First-principles data

PET-OMat-S (machine-learned potential) run on GaAlPSb [R3m], biaxial ε_∥ = +3%, (101̄0) plane finished: lowest zone-center optical phonon frequency (negative if imaginary) = 72.94 cm-1
PBE run on β-quartz silica, -0.5% axial strain in the [0001] direction (remark: doubtful) finished: lowest zone-center optical phonon frequency (negative if imaginary) = -39.20 cm-1
PBE+D2 run on pyrite-type tin dioxide [Pa3̄] finished: calculated minimum direct band gap = 0.628 eV [measured: SnO2 (P42/mnm): band gap 3.6 eV (n-type)]
PBE run on ZrTiN [Cmmm] finished: lattice constant a = 7.031 Å, lattice parameter b = 7.673 Å, c = 3.174 Å, ρ = 5.938 g/cm3, mean nearest-neighbour distance = 2.158 Å, shortest bond length from N to its first coordination sphere = 2.113 Å
PET-OMat-S (machine-learned potential) run on SrYCoO₄ [Cmcm], Amm2 configuration, 78% heteroatomic pairs finished: energy relative to the ordered I4mm structure = 34.87 meV/atom
PBE run on Sr₂Hg₂CTe [P6̄], at 1 GPa finished: lattice constant a = 7.937 Å, c = 8.782 Å, ρ = 7.446 g/cm3, mean nearest-neighbour distance = 2.884 Å, shortest bond length from Te to its first coordination sphere = 3.174 Å, longest Te bond length in the first coordination shell = 3.476 Å
TPSS run on In₂NAs [P4̄m2], at 4 GPa finished: atomic volume = 20.8 A^3/atom
PBE+D3 run on B2PN [P-4m2], -0.8% biaxial strain in the (001) plane finished: reciprocal of the direction-averaged inverse hole effective mass = 0.271 m0, E_strain = 1.740 meV/atom, half-trace of the in-plane stress tensor (compression negative) = -4.103 GPa
PBE run on La₂RuGaO₆ [P4/mmm] (remark: doubtful: it includes the strain energy of another functional's geometry) finished: E_f = -2.25 eV/atom
HSE06@PBE run on zirconium nitride chloride, 2D sheet, biaxial in-plane strain ε = -1.2% finished: VBM depth below vacuum = 7.03 eV
PET-MAD-S 1.6 (machine-learned potential) run on Sr₂ZrCAs₄ [C2/m] finished: atomic volume = 21.7 A^3/atom
r2SCAN run on Pt₂BeAg [Fm3̄m] (remark: doubtful) finished: DOS within ~0.2 eV of E_F = 0.163 states/eV per atom
LDA run on In₂SeS [R3m] finished: elastic constant C33 = 50.24 GPa, elastic constant C44 = 14.96 GPa, Hill-averaged Poisson ratio = 0.287
PET-OMAD-S (machine-learned potential) run on WMoO6 [Imma] (remark: without LO-TO splitting) finished: maximum zone-center phonon frequency (no LO-TO splitting) = 1024 cm-1
PBE run on Hf₄C₃N [Cmmm], -1.5% axial strain in the [100] direction finished: DOS within ~0.2 eV of E_F = 0.164 states/eV per atom
PBEsol+U run on BaCaTi₂O₆ [P4mm] (remark: doubtful) finished: electron band mass = 0.77 m0
GW (G0W0@LDA) run on matlockite (PbFCl) [P4/nmm], biaxial ε_∥ = -2.25%, (001) plane finished: calculated band gap = 5.21 eV [measured: unstrained PbFCl (P4/nmm): band gap 5.2 eV (single crystal, reflection spectroscopy)]
MACE-MPA-0 (machine-learned potential) run on Au2CdMnCl6 [R3] (remark: doubtful: it relaxed to a cell whose proportions differ from the given one's by over 8%) finished: atomic volume = 28.7 A^3/atom
PBEsol run on Mg2MoC2F [P-6m2] finished: ρ = 4.280 g/cm3, mean nearest-neighbour distance = 2.022 Å, lattice constant a = 3.136 Å, c = 8.545 Å, average C-site bond length (6 nearest neighbors) = 2.171 Å
AM05 run on Pb₄SSeTe₂ [Pmmm] (remark: doubtful: it includes the strain energy of another functional's geometry) finished: energy relative to the ordered Pmm2 structure = 31.39 meV/atom
PBEsol run on Hf3WO8 [Pmmm] finished: calculated band gap = 0.00 eV
PBE+U run on Au2MnO3 [Pmmn] finished: atomic volume = 13.7 A^3/atom
PW91 run on Bi₂InSbTe₆, 2D sheet (remark: doubtful) finished: electron affinity (EA) = 4.95 eV
SevenNet-l3i5+D3(BJ) (machine-learned potential) run on Ga₂PAs [P4̄m2], constrained to the Al₂PAs lattice finished: B_0 = 72 GPa